DFT results

hexagonal Sn3Ti6N4 in #187
functional: r2SCAN meta-GGA
calculated band gap: 0.00 eV

hexagonal CdSHBr in #186
functional: HSE06 hybrid DFT
calculated band gap: 3.64 eV

trigonal YSbSi2As8Te6 in #143
functional: r2SCAN+rVV10
formation energy: -0.27 eV atom⁻¹

trigonal Sm6Ge3Se14 in #143
functional: HSE06 hybrid DFT
remark: 4f levels left out
calculated lowest direct bandgap: 1.87 eV

tetragonal Ga5V2 in #127
functional: r2SCAN meta-GGA
bulk modulus K: 107 GPa

V9Te8 in P1
functional: HSE06 hybrid DFT
calculated lowest direct bandgap: 0.41 eV

tetragonal Nb3ZrSr5Te6 in #139
functional: DFT (PBEsol)
net magnetic moment μ: 0.00 Bohr magnetons per atom

CaAg3F6 in Cmmm
functional: HSE06, on the structure from r2SCAN, of the electrons alone, at long wavelengths
real part of the refractive index: 1.776
refractive index anisotropy (Δn): 0.223

orthorhombic Al2Nb2GeSi in #51
functional: r2SCAN meta-GGA
bulk modulus K: 148 GPa

ScHf4O9(OH) in Pca21
functional: r2SCAN meta-GGA
remark: with most of the surface rearranged
area-averaged γ of the equilibrium crystal shape (ECS): 0.76 J/m2
proportion of the equilibrium particle surface occupied by the dominant facet type: 61 %
particle elongation (Gibbs–Wulff construction): 1.05

trigonal Hg2Zr2Hf2CN2 (0001) in #164
functional: r2SCAN meta-GGA
work function φ: 4.40 eV

rhombohedral PdBa2Si in #160
functional: r2SCAN meta-GGA
cell volume per atom: 38.3 Å^3/atom

tetragonal inverse spinel zinc orthogermanate
functional: r2SCAN+rVV10
bulk modulus K: 192 GPa
lab value: Zn2GeO4 (R-3): bulk modulus = 117.8 GPa (powder, 295 K, synchrotron X-ray diffraction in a diamond anvil cell)

hexagonal In4Pt9Sc in #194
functional: r2SCAN meta-GGA
formation energy: -0.71 eV atom⁻¹

orthorhombic Cu3Ba4Si in #38
functional: r2SCAN meta-GGA
density: 4.96 g/cm³
energy above the lowest-energy combination of other phases: 79 meV/atom
cohesive energy (E_coh): 3.17 eV atom⁻¹
DOS(EF): 0.60 per eV per atom

BeCd7Si8As12P4 in P1
functional: B3LYP
calculated band gap: 1.81 eV